[r²SCAN] Sc3AlAsS3 [Immm, #71]: formation energy from the elements = -1.6 eV atom⁻¹
[GGA-PBEsol] Ba3In2O6 [I4/mmm, #139], (110) plane strained biaxially by +1% (remark: without LO-TO splitting): highest-frequency Γ mode without LO–TO splitting = 548 cm⁻¹
[r²SCAN] Mg2HfO4 [Imma, #74]: ρ = 5.901 g/cm³, average distance from each atom to its closest neighbor = 2.031 Å, cell length a = 6.042 Å, length of lattice vector b = 6.267 Å, cell parameter along the c axis = 8.654 Å, mean distance d_avg of the 6 nearest atoms from the Hf site = 2.086 Å
[HISS] BaSrTa4O12 [P2/m, #10]: Debye temperature ΘD from the average sound velocity = 421.6 K
[optPBE-vdW] ScAlN2 [I41/amd], +0.75% biaxial strain in the (001) plane: volume = 10 Å3/atom
[r2SCAN+rVV10] WRh [P4/mmm]: formation energy from the elements = -0.2 eV atom⁻¹
[GGA-PBEsol] ZrTiO4 [C2], -3% biaxial strain in the (001) plane: strain energy = 14.67 meV atom⁻¹, mean in-plane normal stress in the tension-positive convention = -6.242 GPa
[GGA-PBEsol] Sc3Mn2Zn [P4/mmm, #123]: single-crystal elastic constant C13 = 70.67 GPa, single-crystal elastic constant C33 = 101.2 GPa, single-crystal elastic constant C44 = 56.65 GPa, largest local spin magnetic moment μ_spin = 2.060 μB, Hill-averaged Poisson ratio = 0.304, longitudinal sound speed in the polycrystalline material = 5.105 km s⁻¹
[PET-OMat-S (machine-learned potential)] Ti2CoS3 [P6322] (remark: not the ground state): formation energy from the elements = -1.0 eV atom⁻¹
[GGA-PBEsol] VFe3 [Pm-3m, #221], ε_[111] = +0.5%, uniaxial (remark: doubtful): volume = 11 Å3/atom
[r²SCAN] ordered Sn0.25Si0.125Ge0.625 [Cm, #8], (001) plane strained biaxially by +1%: strain energy = 2.065 meV atom⁻¹, mean in-plane normal stress in the tension-positive convention = 1.276 GPa
[GGA-PBEsol] Cd3PbSTe3 [P3m1, #156] (remark: without LO-TO splitting): highest-frequency Γ mode without LO–TO splitting = 249 cm⁻¹
[GGA-PBEsol] Cd2Zr3O8 [C2/m, #12] (remark: without LO-TO splitting): highest-frequency Γ mode without LO–TO splitting = 648 cm⁻¹
[r2SCAN-L] TiCo2Ni [P4/mmm, #123]: volume = 12 Å3/atom
[PET-OMAD-S (machine-learned potential)] MgNi2Al [P4/mmm, #123]: bulk modulus B = 126 GPa
[GGA-PBEsol] Ti2Rh2SbAs [P-4m2, #115] (remark: without LO-TO splitting): highest-frequency Γ mode without LO–TO splitting = 290 cm⁻¹
[PBEsol+U] AgNi2AlO4 [I-42m, #121], (110) plane strained biaxially by +1.2%: net magnetization = 0.5 μB per atom
[LDA (VWN)] CdSnS2 [Amm2]: near-Fermi-level density of states (DOS, window half-width ≈ 0.2 eV) = 0.239 states/eV per atom, mean magnitude of the group velocity on the Fermi surface = 3.881 10⁵ m/s
[r²SCAN] RhCuAl4 [R-3m]: volume = 16 Å3/atom
[r²SCAN] Al8N5P3 [P3m1, #156]: near-Fermi-level density of states (DOS, window half-width ≈ 0.4 eV) = 0.041 states/eV per atom
[vdW-DF-C09] ScAu3Al2 [P4/mmm, #123]: volume = 17 Å3/atom
[LDA] YCuMnGe2 [I-4m2, #119]: calculated band gap Eg = 0.0 eV
[GGA-PBEsol] Cs5HBr2F2 [C2/m, #12]: Debye temperature ΘD from the average sound velocity = 127.7 K
[optB88-vdW] Hf2ZrIn [P4/mmm, #123]: volume = 23 Å3/atom
[vdW-DF-C09] SrSnO3 [Imma, #74]: volume = 13 Å3/atom [experiment: SrSnO3 (Pnma): volume 13.07 Å³/atom (diffraction)]
[r²SCAN] Ba2CoSi [R3m]: volume = 33 Å3/atom
[HSE] CaLaIrCu [Amm2, #38] (remark: without LO-TO splitting): highest-frequency Γ mode without LO–TO splitting = 184 cm⁻¹
[LDA] ordered Si0.5Ge0.5 [P-3m1, #164]: volume = 21 Å3/atom
[r²SCAN] La4Te3SeS3 [C2, #5] (remark: doubtful): directional harmonic mean hole mass ⟨1/mh*⟩⁻¹ = 0.827 m₀
[LDA] CuAu-ordered CuAlSe2 [P-4m2, #115]: formation energy from the elements = -0.6 eV atom⁻¹
[WC] L12 Pt3Ag [Pm-3m, #221], ε_[001] = -0.8%, uniaxial: calculated band gap Eg = 0.0 eV
[r²SCAN] In7P6Sb [R3m, #160], [1-100]–[11-20] shear strain: +1.5% (remark: without LO-TO splitting): highest-frequency Γ mode without LO–TO splitting = 329 cm⁻¹